First-principles data

We ran SevenNet-l3i5 (machine-learned potential) on Sn2GaTaO6 (P4/mmm) and found that its formation energy is -1.83 eV per atom. We ran PET-OMat-S (machine-learned potential) on RuTl3 (P4_2/mnm, No. 136) and found that its shear modulus (Hill average) is 32.57 GPa, its Young's modulus (Hill average) is 84.03 GPa, its elastic constant C11 is 102.3 GPa, its elastic constant C12 is 53.62 GPa, its elastic constant C13 is 50.57 GPa and its elastic constant C33 is 88.03 GPa. We ran GGA-PBEsol on ordered NaTa0.5Nb0.5O3 (Fm-3m, No. 225) (-1% uniaxial deformation along [110]) and found that its calculated smallest direct gap is 1.884 eV. When fcc Pt is calculated with GGA-PBE, the lattice constant a is 3.968 Å, the density is 20.74 g/cm³ and the mean distance to the nearest neighbour is 2.806 Å. As measured, it has a = 3.924 Å (291 K, X-ray diffraction) and a density of 21.45 g/cm³ (pure). We ran rev-vdW-DF2 on SnBiSbS4 (R3m, No. 160) and found that its density is 5.430 g/cm³, its mean distance to the nearest neighbour is 2.740 Å, its lattice constant a is 3.983 Å, its lattice constant c is 38.58 Å and its mean distance from the S site to its first shell of neighbours is 2.799 Å. We ran HSE06@PBE on orthorhombic SrH2 (under biaxial strain of -2.4% in the (001) plane) and found that its calculated smallest direct gap is 4.959 eV. When Na2Cu4S3 (C2/m) (+2.4% biaxial strain in the (010) plane, other dimensions held) is calculated with GGA-PBEsol, the energy relative to the unstrained cell is 6.443 meV/atom and the mean in-plane stress, positive in tension is 2.527 GPa. We ran PET-OMAD-S (machine-learned potential) on HfSnO4 (Cmmm, No. 65) (remark: without LO-TO splitting) and found that its highest zone-center phonon is 749 cm⁻¹. We ran PET-OMat-S (machine-learned potential) on CoPt3AgCd3 (P4mm) and found that its volume is 17.1 Å³ per atom. When ordered Hf0.5Zr0.5N (P3m1, No. 156) (under 6 GPa) is calculated with MACE-MPA-0 (machine-learned potential), the volume is 11.7 Å³ per atom. We ran GGA-PBEsol on HfZrRuN3 (P-3m1, No. 164) (using the HfZrNbN3 cell parameters) and found that its density of states within about 0.4 eV of the Fermi level is 0.303 states/eV per atom. We ran r²SCAN on tetragonal BaTiO3 (under biaxial strain of +1% in the (100) plane) and found that its volume is 13.2 Å³ per atom. As measured, unstrained BaTiO3 (P4mm) has a volume of 12.86 Å³/atom (diffraction). We ran GGA-PBE on PbCaTa2O6 (I-42m) and found that its density of states within about 0.2 eV of the Fermi level is 0.348 states/eV per atom. We ran BKS (force field) on SiO2 (Cc, No. 9) (-3.6% uniaxial deformation along [010]) (remark: doubtful: it relaxed to a cell whose proportions differ from the given one's by over 8%) and found that its volume is 14.0 Å³ per atom. Measurements on unstrained SiO2 (Cc) find a volume of 14.74 Å³/atom (diffraction). When Co2Cu3 (R-3m, No. 166) (under biaxial strain of -1.5% in the (0001) plane) is calculated with DFT-LDA, the magnetic moment is 0.54 μB per atom. We ran GGA-PBEsol on Mn2Fe3 (Fmmm, No. 69) and found that its volume is 10.7 Å³ per atom.